Computed values

Measurements on HfS2 (P-3m1) find a band gap of 1.96 eV (n-type). When 1T-HfS2 (+1.2% uniaxial strain parallel to [1-100]) is calculated with HSE06+D3(BJ), the theoretical bandgap energy is 1.84 eV.
We ran rMGGAC on Mo3HfS5Te3 (No. 156) and found that its theoretical bandgap energy is 0.00 eV.
When GaKSi (No. 194) is calculated with PET-MAD-S 1.6+D3(BJ) (machine-learned potential), the Voigt–Reuss–Hill shear modulus is 30.28 GPa, the polycrystalline Young's modulus (Hill) is 71.77 GPa, the elastic tensor component C11 is 120.5 GPa, the elastic tensor component C12 is 29.12 GPa, the elastic tensor component C13 is 8.08 GPa and the elastic tensor component C33 is 49.56 GPa.
We ran r²SCAN+SOC on VNi2Al (Fm-3m) and found that its density of states within about 0.2 eV of the Fermi energy is 0.819 states/eV per atom.
We ran HSE06 on NbTaSn2O7 (No. 8) and found that its theoretical bandgap energy is 2.57 eV.
When CaMg3 (No. 221) (lattice fixed to that of Mg3Y) is calculated with PBEsol, the electron-phonon resistivity at 300 K is 7.4 μΩ-cm.
We ran PBEsol on ZnK2O2 (No. 139) (remark: without LO-TO splitting) and found that its highest-frequency Γ mode without LO–TO splitting is 765 cm⁻¹.
We ran HSE06 on In4TaHf (No. 123) ((001) in-plane biaxial strain of -2%) and found that its mean atomic volume is 21.7 Å³/atom.
When PuCl3 (No. 176) ((0001) in-plane biaxial strain of +1.5%) is calculated with HSE06, the magnetization M is 1.25 μB/atom.
We ran PBEsol on ScInN2 (I41/amd) and found that its E_f is -0.92 eV per atom.
When CsAsS2 (No. 166) is calculated with MACE-MPA-0 (machine-learned potential) (remark: without LO-TO splitting), the highest-frequency Γ mode without LO–TO splitting is 254 cm⁻¹.
When AuSr2Sb (No. 225) is calculated with PBEsol, the mean atomic volume is 29.3 Å³/atom.
We ran HSE06 on Ag5Si (No. 38) and found that its density of states within about 0.4 eV of the Fermi energy is 0.287 states/eV per atom.
When Au3SeF2 (Immm) is calculated with HSE06 (remark: without LO-TO splitting), the highest-frequency Γ mode without LO–TO splitting is 267 cm⁻¹.
When ZrS2 (R-3m) (+2% biaxial strain in the (0001) plane) is calculated with MACE-MPA-0+D3(BJ) (machine-learned potential), the E(ε) − E(0) is 8.871 meV atom⁻¹ and the average in-plane stress (tensile positive) is 3.006 GPa.
When NaBaTeF (P4/nmm) is calculated with N12, the K_0 is 33 GPa.
We ran LDA on MoVP (P-62m) (on the lattice of NbVP) and found that its density of states within about 0.2 eV of the Fermi energy is 0.914 states/eV per atom.
When CuWTi2 (No. 123) is calculated with rMS-RPBEl, the density of states within about 0.2 eV of the Fermi energy is 0.980 states/eV per atom and the mean Fermi speed is 3.409 10⁵ m/s.
When Ag4Pd4Ge (I4/mmm) (on the lattice of Cu4Ag4Ge) is calculated with r²SCAN (remark: without LO-TO splitting), the highest-frequency Γ mode without LO–TO splitting is 212 cm⁻¹.
We ran HSE06 on InGa3AlN5 (R3m) (-0.8% biaxial strain in the (0001) plane) and found that its ε_⊥ (normal to the (0001) plane) is 0.362 %.
We ran HSE06 on ordered ZnS0.25Se0.25Te0.5 (No. 156) and found that its E_f is -0.71 eV per atom.
We ran SevenNet-0 (machine-learned potential) on Nb5Mo (Cmmm) and found that its E_f is -0.09 eV per atom.
Measurements on TaGe2 (P6422) find a volume of 15.79 Å³/atom (diffraction). When C40 TaGe2 (P6422) is calculated with OFR2, the mean atomic volume is 15.9 Å³/atom.
We ran PBEsol on Ca2V2O7 (P-1) (-1% biaxial strain in the (001) plane) (remark: without LO-TO splitting) and found that its highest-frequency Γ mode without LO–TO splitting is 933 cm⁻¹.
When In5Zn (C2/m) is calculated with PBEsol, the density of states within about 0.2 eV of the Fermi energy is 0.389 states/eV per atom, the direction-averaged ω_p is 9.896 eV and the orientation-averaged ρλ product is 7.742 10⁻¹⁶ Ω m².
We ran r²SCAN on Al3GaN3As (No. 8) (at 2 gigapascals) and found that its frequency of the lowest Γ-point optical mode (negative values denote imaginary frequencies) is 111.3 cm⁻¹.
In experiments on In (I4/mmm), the volume is 26.02 Å³/atom (diffraction). We ran BLYP on In (R-3m) and found that its mean atomic volume is 39.6 Å³/atom.
We ran HSE06 on Ba4Tl3InBi4 (Cm) (remark: doubtful: it includes the strain energy of another functional's geometry) and found that its E_f is -0.71 eV per atom.
When SnCuPtZr (No. 216) is calculated with r²SCAN, the density is 11.16 g/cm³, the nearest-neighbor distance averaged over all atoms is 2.829 Å, the lattice constant a is 6.534 Å and the average distance from the Pt site to its 8 nearest neighbors is 2.829 Å.
When AlNb2Hf (No. 123) is calculated with PBEsol, the K_0 is 141 GPa.
We ran HSE06 on PdPt3 (No. 65) (lattice fixed to that of Pt3Cu) and found that its density of states within about 0.2 eV of the Fermi energy is 1.211 states/eV per atom and its mean Fermi speed is 4.129 10⁵ m/s.
When ordered YFe2Si1.5Ge0.5 (No. 38) ((001) in-plane biaxial strain of -2.4%) is calculated with PET-OMat-S (machine-learned potential), the E(ε) − E(0) is 10.22 meV atom⁻¹ and the average in-plane stress (tensile positive) is -4.279 GPa.